r2SCAN gives NiZrSi [P21/m] a formation energy per atom of -0.92 eV atom⁻¹.
r2SCAN + SOC gives CeCl6F2 [P-1] a valence-band spin-splitting energy of 0.00 meV, an α (VB spin splitting) of 0.00 eV Å, a conduction-electron spin splitting of 0.00 meV and a SOC-induced spin-splitting parameter α (conduction band) of 0.00 eV Å.
r2SCAN+rVV10 predicts that NpPa2Cs2Se6 [C2/m] has a highest spin moment in any atom-centred sphere of 3.69 μ_B.
HSE06 + SOC gives tetradymite-type Bi2TeSe2 an electron effective mass along the lightest direction of 0.060 m_e, a me* (heaviest direction) of 0.66 m_e, an electron DOS effective mass of 0.11 m_e, an effective density of states in the conduction band at room temperature of 9.4e+17 per cm³, a valence-band hole effective mass of 0.36 m_e and a mh* in the lightest direction of 0.27 m_e.
r2SCAN predicts that TiNbZnSn [Pmmm] has an average Bader volume of Ti of 11.7 Å³, an average Bader volume of Nb of 18.3 Å³, an average Bader volume of Zn of 16.3 Å³ and an average Bader volume of Sn of 23.0 Å³.
r2SCAN gives Fe4ThAs12 [Im-3] an average Bader volume of Th of 20.5 Å³, an average Bader volume of Fe of 11.0 Å³ and an average Bader volume of As of 18.2 Å³.
HSE06 gives Ruddlesden–Popper Ti3La2K2O10 a theoretical energy band gap of 3.58 eV. As measured, it has a band gap of 3.63 eV (powder, diffuse reflectance).
r2SCAN+U predicts that UCaCsBr6 [P-31c] has an average Bader charge of Cs of 0.89 e, an average Bader charge of Ca of 1.57 e, an average Bader charge of U of 2.03 e and an average Bader charge of Br of -0.75 e.
r2SCAN gives GaMo2Ti3 [P4/mmm] a compression modulus of 157 GPa.
r2SCAN+rVV10 gives ordered Mg0.5Cd0.5I2 [R-3m] an effective mass of holes in the a–b plane of 1.4 m_e and a hole effective mass along c of 20 m_e.
r2SCAN gives InPt2Y2 [P4/mbm] an energy width ΔE of the hyperbolic window of 0.00 eV and an absorptive part ε2 of the interband dielectric function averaged from 800 to 2500 nm of 37.
r2SCAN gives Rh4BaSi4 [I4/m] a silicon electric field gradient (Vzz) of 4.42 ×10²¹ V/m² and an asymmetry parameter η of the Si EFG tensor of 0.75.
r2SCAN gives ErMnNi4 [F-43m] (remark: metallic, and in good metals electrons carry most of the heat) a bulk modulus divided by modulus of rigidity of 2.36, a longitudinal sound velocity vL of 5.02 km s⁻¹, a sound velocity vT (shear mode) of 2.61 km s⁻¹, an average sound speed v_avg of 2.92 km s⁻¹, a Debye temperature (ΘD) of 367 K and a κL,min of 1.0 W/m·K.
r2SCAN predicts that Ba3P2O8 [R-3m] has an average Bader charge of Ba of 1.66 e, an average Bader charge of P of 3.85 e and an average Bader charge of O of -1.58 e.
r2SCAN predicts that Ga2Cu2Sc3 [Immm] has a ρλ along the worst axis of 43.4 ×10⁻¹⁶ Ω m² and a spin polarisation of the current of 4 %.
r2SCAN gives GaNiPr [Pnma] a 44 component of the elastic stiffness tensor in Voigt notation of 33.0 GPa, a 55 component of the elastic stiffness tensor in Voigt notation of 29.1 GPa and a 66 component of the elastic stiffness tensor in Voigt notation of 23.9 GPa.